DFT results

In the lab, unstrained MgBi2O6 (P42/mnm) shows a = 4.826, c = 9.719 Å (powder). With r2SCAN, we obtain for trirutile MgBi2O6 (biaxial ε∥ = -0.5%, (001) plane) a lattice constant a of 4.819 Å, a lattice constant c of 9.796 Å, a density of 7.859 g/cm³, a mean distance to the nearest neighbour of 2.082 Å, a shortest distance from O to its first shell of neighbours of 2.065 Å and a longest distance from O to its first shell of neighbours of 2.113 Å. With MACE-MPA-0 (machine-learned potential), we obtain for tetragonal KHg2GaSe4 (I-4) a highest zone-centre vibration of the computed cell of 195.3 cm⁻¹. With PBEsol, we obtain for NiCoO2 (R-3m) (+3.6% biaxial strain in the (0001) plane, other dimensions held) a lowest optical phonon at the zone centre (negative if imaginary) of 187.1 cm⁻¹. With LAK, we obtain for orthorhombic TiV2C (Cmcm) a density of states within about 0.2 eV of the Fermi level of 0.617 states/eV per atom. With HISS, we obtain for Pb3Sn2Se4Te (R3m) a volume of 29.6 Å³ per atom. Calculations on cubic LaSn2 (Fd-3m) with PBEsol yield a bulk modulus of 58 GPa. With MACE-MPA-0 (machine-learned potential), we obtain for trigonal RbLiCdO2 (P3m1) a bulk modulus of 49 GPa. With HSE06, we obtain for monoclinic InBiSe4 (P2/c) (remark: doubtful) a theoretical band gap of 0.47 eV. Calculations on Ga2AlSb3 (I-4m2) (+3.6% uniaxial strain along [100]) with PET-OMat-S (machine-learned potential) yield an energy relative to the unstrained cell of 8.372 meV/atom and a uniaxial stress, positive in tension of 2.402 GPa. Calculations on cubic LaAlF6 (Fm-3m) with BEEF-vdW (remark: doubtful) yield a hole mass (harmonic mean over directions) of 5.705 m_e. With SevenNet-0 (machine-learned potential), we obtain for tetragonal WZnAl2 (I-4m2) a volume of 14.7 Å³ per atom. Calculations on orthorhombic PbS2 (Pnnm) with HSE06 yield a theoretical smallest direct gap of 1.609 eV. Calculations on trigonal K2SnSTe2 (P3m1) with optB88-vdW yield a volume of 32.8 Å³ per atom. Calculations on tetragonal CdSb2 (I4122) with HSE06 yield a theoretical band gap of 0.38 eV. Calculations on rhombohedral LuAgSSe (R-3m) (+3% (11-20) biaxial strain, out-of-plane dimension fixed) with r2SCAN yield a static dielectric constant of 37.9. Calculations on cubic Pb6SiO8 (F-43m) with LDA (remark: doubtful: it includes the strain energy of another functional's geometry) yield a formation energy of -1.67 eV per atom. Calculations on triclinic NaLa2TaS4O2 (P1) with HSE06 yield a theoretical band gap of 2.46 eV. With HSE12, we obtain for PdIr7Si4 (I-42m) a theoretical band gap of 0.00 eV. With PBEsol+U, we obtain for Zn3SSeTe (Imm2) a theoretical smallest direct gap of 1.104 eV. Calculations on PbTl2Se2O8 (R-3m) with TM yield a mean electron effective mass of 0.61 electron masses. With LDA, we obtain for orthorhombic Sc2Se2Te (Immm) a theoretical band gap of 0.22 eV. With PBEsol, we obtain for Cd2PAt (I-42d) (remark: doubtful) a mean electronic relative permittivity of 8.638 and a long-wavelength refractive index (mean over directions) of 2.939. With HSE06, we obtain for cubic Zr6AgIn (Pm-3) a density of states within about 0.4 eV of the Fermi level of 0.741 states/eV per atom, a shear modulus (Hill average) of 57.21 GPa, a Young's modulus (Hill average) of 144.1 GPa, an elastic constant C11 of 201.4 GPa, an elastic constant C12 of 49.31 GPa and an elastic constant C44 of 47.22 GPa. With HSE06, we obtain for tetragonal BaPtGe3 (I4mm) a lowest optical phonon at the zone centre (negative if imaginary) of 96.22 cm⁻¹.